Task: estimate the a learned potential, harmonic, on a structure that the potential relaxed and DFT didn't result for Zn2GaAl2 [I4/mmm].
Answer: wavenumber of the lowest-lying q = 0 optical phonon computed with an ML potential (negative for an unstable mode) 41 cm⁻¹, highest Γ-point phonon frequency without LO-TO splitting (machine-learning potential) 233 cm⁻¹, lowest phonon frequency at cell-doubling wavevectors from a machine-learning potential (negative if imaginary) 26 cm⁻¹, frequency of the most unstable phonon mode with a machine-learned interatomic potential (negative, or 0 if all modes are stable) 0 cm⁻¹, highest phonon wavenumber calculated with a machine-learning force field 282 cm⁻¹ and mean phonon frequency ⟨ω⟩ (MLIP) 140 cm⁻¹

Task: estimate the a learned potential, harmonic, on a structure that the potential relaxed and DFT didn't result for La2O12Ta3Y [C2/c].
Answer: wavenumber of the lowest-lying q = 0 optical phonon computed with an ML potential (negative for an unstable mode) 83 cm⁻¹, highest Γ-point phonon frequency without LO-TO splitting (machine-learning potential) 816 cm⁻¹, lowest phonon frequency at cell-doubling wavevectors from a machine-learning potential (negative if imaginary) 45 cm⁻¹, frequency of the most unstable phonon mode with a machine-learned interatomic potential (negative, or 0 if all modes are stable) 0 cm⁻¹, highest phonon wavenumber calculated with a machine-learning force field 855 cm⁻¹ and mean phonon frequency ⟨ω⟩ (MLIP) 358 cm⁻¹

Task: estimate the a learned potential, harmonic, on a structure that the potential relaxed and DFT didn't result for FeNbO4 [P-421m].
Answer: wavenumber of the lowest-lying q = 0 optical phonon computed with an ML potential (negative for an unstable mode) 84 cm⁻¹, highest Γ-point phonon frequency without LO-TO splitting (machine-learning potential) 845 cm⁻¹, lowest phonon frequency at cell-doubling wavevectors from a machine-learning potential (negative if imaginary) -38 cm⁻¹, frequency of the most unstable phonon mode with a machine-learned interatomic potential (negative, or 0 if all modes are stable) -38 cm⁻¹ and highest phonon wavenumber calculated with a machine-learning force field 846 cm⁻¹
Experiment gives FeNbO4 (monoclinic, ordered wolframite type, P2/c) a highest zone-centre phonon of 818 cm⁻¹ (powder, Raman).

Task: estimate the a learned potential, harmonic, on a structure that the potential relaxed and DFT didn't result for BF7S [I23].
Answer: wavenumber of the lowest-lying q = 0 optical phonon computed with an ML potential (negative for an unstable mode) 37 cm⁻¹, highest Γ-point phonon frequency without LO-TO splitting (machine-learning potential) 1205 cm⁻¹, lowest phonon frequency at cell-doubling wavevectors from a machine-learning potential (negative if imaginary) -6 cm⁻¹ and highest phonon wavenumber calculated with a machine-learning force field 1229 cm⁻¹

Q: What does a learned potential, harmonic, on a structure that the potential relaxed and DFT didn't give for F3N [P6_3mc]?
A: The wavenumber of the lowest-lying q = 0 optical phonon computed with an ML potential (negative for an unstable mode) is 9 cm⁻¹, the highest Γ-point phonon frequency without LO-TO splitting (machine-learning potential) is 1054 cm⁻¹, the lowest phonon frequency at cell-doubling wavevectors from a machine-learning potential (negative if imaginary) is 21 cm⁻¹, the frequency of the most unstable phonon mode with a machine-learned interatomic potential (negative, or 0 if all modes are stable) is 0 cm⁻¹, the highest phonon wavenumber calculated with a machine-learning force field is 1054 cm⁻¹ and the mean phonon frequency ⟨ω⟩ (MLIP) is 405 cm⁻¹.

Q: What does a learned potential, harmonic, on a structure that the potential relaxed and DFT didn't give for Nb2Ge [Fddd]?
A: The wavenumber of the lowest-lying q = 0 optical phonon computed with an ML potential (negative for an unstable mode) is 60 cm⁻¹, the highest Γ-point phonon frequency without LO-TO splitting (machine-learning potential) is 320 cm⁻¹, the lowest phonon frequency at cell-doubling wavevectors from a machine-learning potential (negative if imaginary) is 53 cm⁻¹, the frequency of the most unstable phonon mode with a machine-learned interatomic potential (negative, or 0 if all modes are stable) is 0 cm⁻¹, the highest phonon wavenumber calculated with a machine-learning force field is 320 cm⁻¹ and the mean phonon frequency ⟨ω⟩ (MLIP) is 186 cm⁻¹.

Task: estimate the a learned potential, harmonic, on a structure that the potential relaxed and DFT didn't result for S8Zr5 [R-3m].
Answer: wavenumber of the lowest-lying q = 0 optical phonon computed with an ML potential (negative for an unstable mode) 90 cm⁻¹, highest Γ-point phonon frequency without LO-TO splitting (machine-learning potential) 396 cm⁻¹, lowest phonon frequency at cell-doubling wavevectors from a machine-learning potential (negative if imaginary) -77 cm⁻¹, frequency of the most unstable phonon mode with a machine-learned interatomic potential (negative, or 0 if all modes are stable) -77 cm⁻¹ and highest phonon wavenumber calculated with a machine-learning force field 396 cm⁻¹

Q: What does a learned potential, harmonic, on a structure that the potential relaxed and DFT didn't give for BeCu2O3 [Pmmn]?
A: The wavenumber of the lowest-lying q = 0 optical phonon computed with an ML potential (negative for an unstable mode) is -327 cm⁻¹, the highest Γ-point phonon frequency without LO-TO splitting (machine-learning potential) is 922 cm⁻¹, the lowest phonon frequency at cell-doubling wavevectors from a machine-learning potential (negative if imaginary) is -326 cm⁻¹, the frequency of the most unstable phonon mode with a machine-learned interatomic potential (negative, or 0 if all modes are stable) is -327 cm⁻¹ and the highest phonon wavenumber calculated with a machine-learning force field is 922 cm⁻¹.

Q: What does a learned potential, harmonic, on a structure that the potential relaxed and DFT didn't give for Na3CaFe2(PO4)3 [C2/c]?
A: The wavenumber of the lowest-lying q = 0 optical phonon computed with an ML potential (negative for an unstable mode) is 44 cm⁻¹, the highest Γ-point phonon frequency without LO-TO splitting (machine-learning potential) is 1162 cm⁻¹, the lowest phonon frequency at cell-doubling wavevectors from a machine-learning potential (negative if imaginary) is -7 cm⁻¹ and the highest phonon wavenumber calculated with a machine-learning force field is 1189 cm⁻¹.

Task: estimate the a learned potential, harmonic, on a structure that the potential relaxed and DFT didn't result for TiGeF6 [Cc].
Answer: wavenumber of the lowest-lying q = 0 optical phonon computed with an ML potential (negative for an unstable mode) 22 cm⁻¹, highest Γ-point phonon frequency without LO-TO splitting (machine-learning potential) 774 cm⁻¹, lowest phonon frequency at cell-doubling wavevectors from a machine-learning potential (negative if imaginary) 32 cm⁻¹, frequency of the most unstable phonon mode with a machine-learned interatomic potential (negative, or 0 if all modes are stable) 0 cm⁻¹, highest phonon wavenumber calculated with a machine-learning force field 786 cm⁻¹ and mean phonon frequency ⟨ω⟩ (MLIP) 288 cm⁻¹

Task: estimate the a learned potential, harmonic, on a structure that the potential relaxed and DFT didn't result for NaSr2C6S2 [P3m1].
Answer: wavenumber of the lowest-lying q = 0 optical phonon computed with an ML potential (negative for an unstable mode) 53 cm⁻¹, highest Γ-point phonon frequency without LO-TO splitting (machine-learning potential) 1435 cm⁻¹, lowest phonon frequency at cell-doubling wavevectors from a machine-learning potential (negative if imaginary) 16 cm⁻¹, frequency of the most unstable phonon mode with a machine-learned interatomic potential (negative, or 0 if all modes are stable) 0 cm⁻¹, highest phonon wavenumber calculated with a machine-learning force field 1505 cm⁻¹ and mean phonon frequency ⟨ω⟩ (MLIP) 548 cm⁻¹

Q: What does a learned potential, harmonic, on a structure that the potential relaxed and DFT didn't give for Ir7NiSi4 [Pm]?
A: The wavenumber of the lowest-lying q = 0 optical phonon computed with an ML potential (negative for an unstable mode) is 85 cm⁻¹, the highest Γ-point phonon frequency without LO-TO splitting (machine-learning potential) is 394 cm⁻¹, the lowest phonon frequency at cell-doubling wavevectors from a machine-learning potential (negative if imaginary) is 45 cm⁻¹, the frequency of the most unstable phonon mode with a machine-learned interatomic potential (negative, or 0 if all modes are stable) is 0 cm⁻¹, the highest phonon wavenumber calculated with a machine-learning force field is 423 cm⁻¹ and the mean phonon frequency ⟨ω⟩ (MLIP) is 203 cm⁻¹.

Q: What does a learned potential, harmonic, on a structure that the potential relaxed and DFT didn't give for Al8Hf3N12 [P31m]?
A: The wavenumber of the lowest-lying q = 0 optical phonon computed with an ML potential (negative for an unstable mode) is 71 cm⁻¹, the highest Γ-point phonon frequency without LO-TO splitting (machine-learning potential) is 853 cm⁻¹, the lowest phonon frequency at cell-doubling wavevectors from a machine-learning potential (negative if imaginary) is 42 cm⁻¹, the frequency of the most unstable phonon mode with a machine-learned interatomic potential (negative, or 0 if all modes are stable) is 0 cm⁻¹, the highest phonon wavenumber calculated with a machine-learning force field is 907 cm⁻¹ and the mean phonon frequency ⟨ω⟩ (MLIP) is 470 cm⁻¹.

Q: What does a learned potential, harmonic, on a structure that the potential relaxed and DFT didn't give for AlNbO6Ti [Pc]?
A: The wavenumber of the lowest-lying q = 0 optical phonon computed with an ML potential (negative for an unstable mode) is 84 cm⁻¹, the highest Γ-point phonon frequency without LO-TO splitting (machine-learning potential) is 868 cm⁻¹, the lowest phonon frequency at cell-doubling wavevectors from a machine-learning potential (negative if imaginary) is 77 cm⁻¹, the frequency of the most unstable phonon mode with a machine-learned interatomic potential (negative, or 0 if all modes are stable) is 0 cm⁻¹, the highest phonon wavenumber calculated with a machine-learning force field is 923 cm⁻¹ and the mean phonon frequency ⟨ω⟩ (MLIP) is 422 cm⁻¹.

Task: estimate the a learned potential, harmonic, on a structure that the potential relaxed and DFT didn't result for Na5Mn2AlF12 [P21/c].
Answer: wavenumber of the lowest-lying q = 0 optical phonon computed with an ML potential (negative for an unstable mode) 31 cm⁻¹, highest Γ-point phonon frequency without LO-TO splitting (machine-learning potential) 655 cm⁻¹, lowest phonon frequency at cell-doubling wavevectors from a machine-learning potential (negative if imaginary) 22 cm⁻¹, highest phonon wavenumber calculated with a machine-learning force field 674 cm⁻¹ and mean phonon frequency ⟨ω⟩ (MLIP) 262 cm⁻¹

Task: estimate the a learned potential, harmonic, on a structure that the potential relaxed and DFT didn't result for SbNOF6 [P1].
Answer: wavenumber of the lowest-lying q = 0 optical phonon computed with an ML potential (negative for an unstable mode) 63 cm⁻¹, highest Γ-point phonon frequency without LO-TO splitting (machine-learning potential) 2417 cm⁻¹, lowest phonon frequency at cell-doubling wavevectors from a machine-learning potential (negative if imaginary) -20 cm⁻¹, frequency of the most unstable phonon mode with a machine-learned interatomic potential (negative, or 0 if all modes are stable) -20 cm⁻¹ and highest phonon wavenumber calculated with a machine-learning force field 2419 cm⁻¹